tetragonal Pb2HfTiO6 (space group I4mm), (100) biaxial strain, ε = +2% by PBEsol → volume per atom 13 Å3/atom
tetragonal Ag2Li3F5 (space group I4/mmm), at 1.5 gigapascals by PBEsol → volume per atom 10 Å3/atom
hexagonal chromium(II) sulfide (CrS) (space group P6_3/mmc) by revTPSS → volume per atom 14 Å3/atom [measured: volume 14.81 Å³/atom (diffraction)]
trigonal InAl2N3 (space group P3m1) by MACE-MPA-0+D3(BJ) (machine-learned potential) → volume per atom 12 Å3/atom
SiGe3O8 (space group Immm), -3% biaxial strain in the (001) plane by PBEsol → volume per atom 9 Å3/atom
monoclinic Al3PAsSb (space group Cm) by MACE-MPA-0 (machine-learned potential) → volume per atom 24 Å3/atom
monoclinic HfZr2TiO8 (space group P2) by r2SCAN → volume per atom 14 Å3/atom
rhombohedral Pb2SSe (space group R-3m), (0001) biaxial strain, ε = +3% by PET-MAD-S 1.6 (machine-learned potential) → volume per atom 29 Å3/atom
SnSi4C5 (space group R3m) by GFN1-xTB (tight binding) → volume per atom 12 Å3/atom
orthorhombic GeSi3O8 (space group Cmmm) by PBE → volume per atom 8 Å3/atom
orthorhombic TiNbTa2Si8 (space group C222), (010) biaxial strain, ε = -1.2% by PBE → volume per atom 14 Å3/atom
La2Y2Si3 (space group P-6m2), at 1.5 GPa by PBE → volume per atom 31 Å3/atom